Formula & Space group & Case & Functional & Remark & Result & measured \\
\hline
LaNbSe$_6$ & - & 2D slab & DFT-r2SCAN & doubtful: it includes the strain energy of another functional's geometry & formation energy -0.95 eV per atom & - \\
TiPtSi$_2$ & Pmma & - & DFT-PBEsol & - & theoretical band gap 0.00 eV & - \\
MoCo2B4 & Immm & -2% uniaxial strain along [001] & DFT-PBE & - & electronic DOS in a window of about ±0.2 eV centered on the Fermi energy 0.271 states/eV per atom; E$_{strained}$ − E$_{unstrained}$ 5.670 meV/atom; uniaxial stress σ (positive in tension) -11.13 GPa & - \\
ordered ZnS$_{0.8}$Se$_{0.2}$ & R3m & - & r2SCAN+D4 & - & volume 20.0 Å³/atom & - \\
antiperovskite Co$_3$SnC & - & - & DFT-r2SCAN & - & electronic DOS in a window of about ±0.2 eV centered on the Fermi energy 0.381 states/eV per atom; spin polarization near the Fermi level -40.52 %; maximum spin magnetic moment on a single atom 1.023 μB & - \\
strontium stannate & P4/mbm & - & HSE06@PBE & - & theoretical band gap 3.65 eV & SrSnO3 (Pnma): band gap 3.9 eV (powder, 295 K, UV-Vis-NIR reflectance) \\
ordered Sr$_{0.5}$Ba$_{0.5}$Hf$_{0.5}$Zr$_{0.5}$O$_3$ & P4/mmm & - & DFT-PBEsol & - & CBM effective mass 0.51 m_e & - \\
AgCuIn & I4mm & - & MACE-MPA-0 (machine-learned potential) & - & elastic constant C$_{44}$ 35.92 GPa; VRH Poisson's ratio 0.408 & - \\
AgIn & C2/m & - & DFT-PBEsol & - & VRH Poisson's ratio 0.423; longitudinal wave velocity of the polycrystalline aggregate 3.013 km s⁻¹; aggregate shear-wave velocity V$_S$ 1.098 km s⁻¹; Debye temperature Θ$_D$ from the average sound velocity 136.6 K & - \\
ZrTi3Si4 & Pm & - & PET-MAD-S 1.6 (machine-learned potential) & - & volume 15.6 Å³/atom & - \\
w-indium nitride & - & - & vdW-DF-cx & - & volume 15.6 Å³/atom & volume 15.39 Å³/atom (diffraction) \\
W$_3$VS$_8$ & P$\bar{6}$m2 & - & PBE+D3(BJ) & - & volume 17.2 Å³/atom & - \\